DFT results

RuSi (P6₃/mmc, No. 194)
functional: PET-OMAD-S (machine-learned potential)
formation energy per atom: 0.00 eV atom⁻¹
experiment: RuSi (phase not stated): formation enthalpy = -15.9 kcal/mol (298 K)

SSeSn, sheet, in-plane uniaxial ε = +1.5%, ⊥ shortest lattice translation
functional: MS2
VBM depth below vacuum: 6.36 eV

BaCd₄MgSb₄ (P2/m, No. 10)
functional: r2SCAN
computed band-gap energy: 0.00 eV

S₂Se₂TaW (P3m1, No. 156)
functional: PBE+D3(BJ)
density ρ: 8.432 g/cc
average nearest-neighbor distance: 2.480 Å
lattice parameter along the a axis: 3.289 Å
c-axis lattice parameter: 12.34 Å
W-site bond length averaged over the 6 nearest neighbours: 2.485 Å

Y4AgHg2Cd (R-3m)
functional: MACE-MPA-0 (machine-learned potential)
remark: without LO-TO splitting
highest-frequency Γ mode without LO–TO splitting: 121 1/cm

SbGa2P2As (Imm2), -3% biaxial strain in the (100) plane
functional: PBE
longest P–X distance (X = first-shell neighbor): 2.376 Å
out-of-plane strain ε_⊥ for the (100) orientation: 1.779 %

AsSb (P4/mmm, No. 123)
functional: PBE
volume: 25.5 Å^3/atom
experiment: AsSb (R-3m): volume = 25.35 Å³/atom (diffraction)

Ge₅N₈Si (Pm, No. 6), (100)-plane biaxial strain: -2%
functional: HSEsol
computed E_g^dir: 4.111 eV